Simulation summary

Ag3AuAl4 (P4/mmm, no. 123) was studied in MS0, where its density of states N(E) averaged over approximately EF ± 0.2 eV equals 0.246 states/eV per atom.
Within DFT-LDA, marcasite-type ruthenium ditelluride is found to have a computed band gap of 0.3 eV. In experiments on RuTe2 (Pa-3), the band gap is 0.39 eV (single crystal, optical absorption).
Within SCAN+rVV10, scandium(III) selenide (Immm, no. 71) (ε_[010] = +1%, uniaxial) is found to have a V/N of 24 Å3/atom.
Within DFT (PBEsol), SrLaRu2Ge2 (P4mm) (remark: without LO-TO splitting) is found to have a maximum zone-center phonon frequency (no LO-TO splitting) of 257 1/cm.
In2SeI4 (I4/mmm, no. 139) was studied in DD-RSH-CAM, where its computed band gap equals 1.7 eV.
Within optB88-vdW, HfPtSSe3 (P3m1) (+4.5% biaxial strain in the (0001) plane) is found to have a strain energy per atom of 42.13 meV per atom and an average in-plane stress (σxx + σyy)/2 (tensile > 0) of 6.181 GPa.
Zr2VFe3 (R-3m, no. 166) (at 8 GPa) was studied in DFT (PBEsol), where its lowest optical phonon frequency at Γ (imaginary shown as negative) equals 150.4 1/cm.
NbMo (Imma, no. 74) was studied in PET-OMAD-S (machine-learned potential) (remark: without LO-TO splitting), where its maximum zone-center phonon frequency (no LO-TO splitting) equals 248 1/cm.
Within r2SCAN+rVV10, BaAg2TiF8 (P2/m, no. 10) (+0.75% isotropic strain within the (100) plane) is found to have a strain energy per atom of 0.512 meV per atom and an average in-plane stress (σxx + σyy)/2 (tensile > 0) of 0.703 GPa.
Within r2SCAN meta-GGA, SrSbAs (P3m1, no. 156) is found to have a formation energy per atom of -0.7 eV per atom.
Hg6SeS5 (P1, no. 1) was studied in HSE06+D3(BJ) (remark: doubtful: it includes the strain energy of another functional's geometry), where its ΔH_mix relative to HgSe (P3221) and HgS (P3221) equals 3.368 meV per atom.
Li2InAlS2Se2 (P1, no. 1) was studied in DFT (PBEsol), where its V/N equals 23 Å3/atom.